Calculated properties

Experimentally, In6Se7 (P21/m) has a = 9.433, b = 4.068 Å (300 K, powder X-ray diffraction, on the paper's own axes).
Task: estimate the r2SCAN meta-GGA result for In6Se7 (space group P21/m) (-1% uniaxial strain along [100]).
Answer: a 9.430 angstrom, b-axis lattice constant 4.103 angstrom, length of lattice vector c 17.97 angstrom, mass per unit volume 6.035 g/cc, average distance from each atom to its closest neighbor 2.725 angstrom and minimum first-shell distance around Se 2.652 angstrom

Q: What does PBE+D4 give for GaAl2PAs2 (space group Imm2) (on the lattice of InAl2PAs2)?
A: The me* is 0.08 mₑ.

Task: estimate the GFN1-xTB (tight binding) result for SiSn (space group P6_3mc).
Answer: average volume per atom 27.5 A^3/atom

Task: estimate the r2SCAN meta-GGA result for ZnTiCSe (space group R3m).
Answer: harmonic mean of the directional hole effective masses 0.822 mₑ

Q: What does DFT (PBEsol) give for V3Se4 (space group C2/m) (+1% biaxial strain in the (001) plane)?
A: The magnetization M is 0.28 Bohr magnetons per atom.

Task: estimate the r2SCAN meta-GGA result for GaAlBN3 (space group P3m1).
Answer: me* 0.40 mₑ

Task: estimate the optB86b-vdW result for YScN2 (space group P4/mmm).
Answer: elastic constant C44 139.2 GPa, Poisson's ratio from the Hill-averaged bulk and shear moduli 0.196, vL (polycrystal) 8.450 km/s, transverse acoustic velocity vT in polycrystalline form 5.197 km/s and Debye temperature (elastic) 725.6 K

Task: estimate the DFT-LDA result for L12 ScIn3 (+2% biaxial strain in the (001) plane).
Answer: calculated electronic band gap 0.00 eV

In experiments on Si3N4 (P31c), the optical gap is 5.6 eV (powder, diffuse reflectance edge).
Task: estimate the PBE0@PBE result for α-silicon nitride.
Answer: calculated electronic band gap 6.77 eV

Measurements on GaSb (F-43m) find a band gap of 0.81 eV (zincblende, 4 K).
Q: What does PBE0 give for zinc-blende GaSb (space group F-43m)?
A: The calculated minimum direct band gap is 1.348 eV.

Task: estimate the DFT (PBEsol) result for Cr4C3N (space group Pm-3m) (remark: not the ground state).
Answer: bulk modulus 286 GPa

Task: estimate the MACE-MPA-0 (machine-learned potential) result for HfGe2SiO8 (space group Pm).
Answer: shear modulus (VRH average) 129.2 GPa, E_VRH 323.3 GPa, Poisson's ratio from the Hill-averaged bulk and shear moduli 0.252, vL (polycrystal) 7.635 km/s, transverse acoustic velocity vT in polycrystalline form 4.399 km/s and Debye temperature (elastic) 676.2 K